DFT results

Ca2V2O7 (C2/m) by mBJ → calculated minimum direct energy gap 3.962 eV; vs observed: Ca2V2O7 (P-1): band gap 2.67 eV (powder, UV-visible absorption edge)
SrLaIr (Cmcm) by r²SCAN → lowest optical phonon frequency at Γ (imaginary shown as negative) 21.34 cm^-1